PBEsol run on ScHfSnN [P63mc] finished: V/N = 16.3 Å3/atom
PBEsol run on Zr3AgZn2 [P4/mmm] finished: V/N = 18.3 Å3/atom
TM run on SrAuCuSi2 [I-4m2] finished: theoretical E_gap = 0.00 eV
PBEsol run on Sc4Ga2CN [P-3m1] finished: K0 = 104 GPa
HSE06 run on NaO3 [P21] (remark: doubtful: it relaxed to a cell whose proportions differ from the given one's by over 8%) finished: V/N = 13.6 Å3/atom; vs lab value: NaO3 (Imm2): volume = 13.33 Å³/atom (diffraction)
r2SCAN+SOC run on WMoTiC3 [P-6] finished: density of states N(E) averaged over approximately EF ± 0.2 eV = 0.681 states/eV per atom
BLYP run on W4Si3Ge5 [Imm2] (remark: doubtful: it includes the strain energy of another functional's geometry) finished: formation energy referenced to the I4/mmm phases of WSi2 and WGe2 = 27.40 meV/atom
r2SCAN run on Li2Ta2SeS3 [P3m1], under uniaxial strain of +1.5% in the [1-100] direction finished: mean strain normal to the load axis = -0.316 %
HSE06 run on Co2Si [Fm-3m], -1% (001) biaxial strain (remark: doubtful) finished: V/N = 13.1 Å3/atom; vs lab value: unstrained Co2Si (Pnma): volume = 10.89 Å³/atom (diffraction)
PBEsol run on SiSn [P-6m2], (0001) plane strained biaxially by +1.6%, remaining dimensions unchanged finished: E_strained − E_unstrained = 6.128 meV/atom, average in-plane stress (tensile positive) = 2.205 GPa
vdW-DF2 run on Pd4CuAl3 [P4/mmm] finished: V/N = 15.6 Å3/atom
PBEsol run on CdHOBr [P63mc], +3% biaxial strain in the (0001) plane finished: theoretical direct gap Eg,dir = 1.618 eV
r2SCAN run on Ge2Si3 [Imma] (remark: without LO-TO splitting) finished: highest phonon wavenumber at q = 0 (without LO–TO splitting) = 489 cm-1
HSE06 run on Co2Sn3Pb [Fmm2], at 8 GPa finished: density of states N(E) averaged over approximately EF ± 0.2 eV = 0.309 states/eV per atom
r2SCAN run on Mg2CdSc6In3 [C2/m], +1.2% biaxial strain in the (100) plane finished: density of states N(E) averaged over approximately EF ± 0.4 eV = 0.809 states/eV per atom, E_strained − E_unstrained = 2.350 meV/atom, average in-plane stress (tensile positive) = 1.211 GPa
SevenNet-l3i5 (machine-learned potential) run on MgZn2P2 [P-3m1] finished: K0 = 71 GPa